formula  symmetry  system  functional  remark  result  experiment
orthorhombic SnSi$_{3}$O$_{8}$  Cmmm, orthorhombic  +2% biaxial strain in the (001) plane, other dimensions held  DFT-LDA  -  calculated band gap 2.49 eV  -
tetragonal GaNbO$_{4}$  P$\bar{4}$m2, tetragonal  -  DFT (PBEsol)  -  volume 10.2 Å³/atom  GaNbO4 (C2): volume = 12.59 Å³/atom (diffraction)
tetragonal CaSnO$_{2}$S  P4/mmm, tetragonal  -  DFT (PBE)  doubtful  density of states within about 0.2 eV of the Fermi level 0.054 states/eV per atom  -
orthorhombic Cr$_{2}$ZrTiN$_{4}$  Pmm2, orthorhombic  -  MACE-MPA-0 (machine-learned potential)  -  bulk modulus 210 GPa  -
hexagonal CdHgTe$_{2}$  P$\bar{6}$m2, hexagonal  started as P-6m2  DFT (PBE)  -  energy of formation -0.16 eV/atom  -
rhombohedral Ge$_{7}$C$_{5}$  R3, rhombohedral  -  DFT (r2SCAN)  -  density 5.741 g/cm³; mean distance to the nearest neighbour 1.860 Å; lattice constant a 5.797 Å; lattice constant c 16.95 Å; mean distance from the C site to its 4 nearest neighbours 1.939 Å  -
IrPtGe2  Pmn21  +1.6% biaxial strain in the (001) plane  DFT (r2SCAN)  -  longest distance from Ir to its first shell of neighbours 3.093 Å; strain normal to the (001) plane -1.555 %  -
KInS2  R-3m  on the lattice of AgInS2  DFT (r2SCAN)  -  mean distance to the nearest neighbour 2.647 Å; mean distance from the K site to its 6 nearest neighbours 2.867 Å  -
orthorhombic HfZr$_{2}$CN$_{2}$  Imm2, orthorhombic  +5.4% shear strain between [001] and [100]  DFT (PBE)  -  mean distance to the nearest neighbour 2.239 Å; shortest distance from Hf to its first shell of neighbours 2.231 Å; longest distance from Hf to its first shell of neighbours 2.392 Å  -
trigonal PbCl$_{2}$  P3m1, trigonal  -  r2SCAN+rVV10  -  calculated smallest direct gap 3.417 eV  PbCl2 (orthorhombic, Pnma): band gap = 4.86 eV (5 K, from n=1 and n=2 excitons, assumed hydrogenic, exciton series)
L12 AuCu$_{3}$  -  +3% uniaxial strain along [001], other dimensions held  DFT (r2SCAN)  without LO-TO splitting  top optical phonon 209 cm-1  -
Ruddlesden-Popper Ba$_{2}$ZrO$_{4}$  -  +3% uniaxial strain along [110]  DFT (PBEsol)  -  calculated smallest direct gap 3.072 eV  -